Simulation summary

DD-r2SCANH run on Fr3IrF6 in Fm-3m, neutral Fr vacancy (12-fold site), 40-atom cell finished: net spin magnetic moment per cell = 1 μ_B, maximum atom-resolved spin moment = 0.217 μ_B
SCAN+rVV10 run on PtTa2S6 in C2/m, No. 12, 2D sheet, 1 layer (remark: doubtful: it includes the strain energy of another functional's geometry) finished: ΔHf = -0.95 eV per atom
HSE06 hybrid DFT run on ceria (CeO2) finished: calculated maximum bandgap in the neighbourhood of the Fermi energy = 3.600 eV, calculated highest occupied to lowest unoccupied eigenvalue gap = 3.600 eV [measured: band gap 3.23 eV (fluorite, diffuse reflectance)]
PET-OMat-S (machine-learned potential) run on Si2GeN4 in P21/m, neutral N vacancy (site 2 of 4), 28-atom cell, from the pure elements finished: formation energy = 3.14 eV
r2SCAN meta-GGA run on NbMo6 in C2/m, No. 12 finished: cell length a = 7.773 angstrom, b = 4.483 angstrom, lattice parameter c = 6.916 angstrom, mass density = 9.933 g/cm3, nearest-neighbor distance averaged over all atoms = 2.723 angstrom, average distance from Mo to its 8 nearest neighbors = 2.746 angstrom
PET-OMat-S (machine-learned potential) run on SrNi2Ge in R-3m, No. 166, (10-10) surface, 9.4 Å film finished: γ_surf = 1.27 J/m2
DFT (PBEsol) run on La3GaO in P4/mmm finished: ΔHf = -1.36 eV per atom
DFT (PBEsol) run on Ir3Zn in I4/mmm, No. 139, (100) surface, 5.7 Å film finished: N(E) within ~0.2 eV of EF = 1.091 states/eV per atom
r2SCAN meta-GGA run on RuSn2 in I4/mcm, No. 140, Fe_{Ru}, 1 in 8 finished: N(E) within ~0.4 eV of EF = 0.567 states/eV per atom, spin polarisation in the vicinity of the Fermi level = -9.21 %, net spin magnetic moment per cell = 2.862 μ_B, maximum atom-resolved spin moment = 2.682 μ_B
r2SCAN meta-GGA run on CaInVF6 in P312, No. 149, O_{i}^0, 27-atom cell, from the pure elements (remark: doubtful: it includes the strain energy of another functional's geometry) finished: formation energy = -2.09 eV
r2SCAN meta-GGA run on Zr3Nb3C2N4 in P4mm, No. 99, Pb_{Nb} (site 1 of 3), 1 in 12 finished: cell length a = 3.214 angstrom, lattice parameter c = 13.77 angstrom, average bond length at the dopant site (6 nearest neighbors) = 2.422 angstrom, relative change in mean atomic volume = 2.136 %
r2SCAN meta-GGA run on Ti2InS in R-3m, No. 166 finished: N(E) within ~0.4 eV of EF = 0.805 states/eV per atom
r2SCAN meta-GGA run on Mo3Al8 in C2/m, Pb substituting for Al (site 4 of 4), 1 in 24 finished: N(E) within ~0.4 eV of EF = 0.170 states/eV per atom
r2SCAN+rVV10+SOC run on Ta3WO6 in R3, No. 146, Zr_{Ta} (site 3 of 3), 1 in 12 (remark: doubtful: the cells may differ in a second way, such as a distortion that only some of them made, so their differences needn't come from the stated change) finished: N(E) within ~0.4 eV of EF = 0.318 states/eV per atom
r2SCAN meta-GGA run on Ba2AuInO4 in P4/mmm, neutral Au vacancy, 32-atom cell (remark: doubtful: the moment doesn't fit the electron count, so bands are partly filled on this k-mesh) finished: calculated maximum bandgap in the neighbourhood of the Fermi energy = 2.310 eV, calculated highest occupied to lowest unoccupied eigenvalue gap = 0.000 eV
HSE06 hybrid DFT run on ordered Mg0.125Cd0.875O in P3m1, No. 156 finished: calculated maximum bandgap in the neighbourhood of the Fermi energy = 1.475 eV, calculated highest occupied to lowest unoccupied eigenvalue gap = 1.475 eV
PET-MAD-S 1.6 (machine-learned potential) run on Mg4LaY in F-43m, No. 216, In_{Mg}, 1 in 32 finished: substitution energy = -1.09 eV
v2-sregTM run on MgPdNiIn in F-43m, No. 216, Cu_{Pd}, 25% Cu finished: N(E) within ~0.4 eV of EF = 0.482 states/eV per atom
DFT (PBEsol) run on Y2Ge3N4O3 in P-421m, No. 113 finished: C13 = 73.58 GPa, C33 = 246.8 GPa, C44 = 58.63 GPa, ν_VRH = 0.283, longitudinal sound velocity vl (polycrystalline) = 6.590 km/s, aggregate shear-wave velocity VS = 3.625 km/s
r2SCAN meta-GGA run on BaPt2Sb2 in C2/m, No. 12, Vac_{Sb}^0 (4-fold site), 40-atom cell finished: mean radial shift ⟨Δr⟩ of the defect's first neighbours (negative if inward) = 0.197 angstrom, maximum atomic displacement in the host lattice = 0.213 angstrom
HSE06 hybrid DFT run on TiV2Si6 in C222, No. 21, (001) surface, 6.4 Å film (remark: doubtful: it includes the strain energy of another functional's geometry) finished: γ_surf = 2.08 J/m2
r2SCAN meta-GGA run on Ir12CoNi2 in I4/m, No. 87 finished: N(E) within ~0.4 eV of EF = 0.972 states/eV per atom, spin polarisation in the vicinity of the Fermi level = -9.93 %, maximum atom-resolved spin moment = 2.004 μ_B, formation energy referenced to the I4/m phases of Ir4Ni and Ir4Co = -5.918 meV atom⁻¹
r2SCAN meta-GGA run on Sc5Pd2As in Fmmm, No. 69, Vac_{Pd}^0, 32-atom cell, from the pure elements finished: formation energy = 2.58 eV
DFT (PBEsol) run on Sc2NiAs, (010)-oriented film, about 9 Å thick (on the ordered crystal's own axes), with Pd for the outermost Ni finished: N(E) within ~0.2 eV of EF = 0.838 states/eV per atom, spin polarisation in the vicinity of the Fermi level = 5.50 %, maximum atom-resolved spin moment = 0.184 μ_B
mBEEF run on HfCo2B2 in I4/mmm, No. 139, (100) surface, 5.1 Å film (remark: doubtful: it includes the strain energy of another functional's geometry) finished: γ_surf = 3.38 J/m2
r2SCAN+D3(BJ)-ATM run on KSe in P-62m, No. 189, Vac_{K}^0 (site 1 of 2), 36-atom cell, K-rich (remark: doubtful: it includes the strain energy of another functional's geometry) finished: formation energy = 3.22 eV
r2SCAN meta-GGA run on Ba2CuP2O8 in C2/m, No. 12, (001) surface, 6.6 Å film (remark: not the ground state) finished: maximum atom-resolved spin moment = 0.692 μ_B
DFT (PBEsol) run on BaNb4O6 in P4/mmm, No. 123, Ag_{Nb} (5-fold site), 1 in 16 finished: N(E) within ~0.4 eV of EF = 0.246 states/eV per atom
DFT-LDA run on ScNiF5 in C2/c, No. 15 (remark: not the ground state) finished: maximum atom-resolved spin moment = 1.681 μ_B
r2SCAN meta-GGA run on NbAu4Ag in P4/mmm, No. 123, (110) surface, 6.1 Å film finished: nearest-neighbor distance averaged over all atoms = 2.821 angstrom, vertical distance between the film's topmost and bottommost nuclei = 4.188 angstrom, separation of the closest pair of atoms = 2.736 angstrom
r2SCAN meta-GGA run on Y3GaO in Cmcm finished: N(E) within ~0.4 eV of EF = 0.674 states/eV per atom
HSE06 hybrid DFT run on Na5Cl4Br in C2/m, (110) surface, 7.6 Å film finished: ionisation energy = 7.31 eV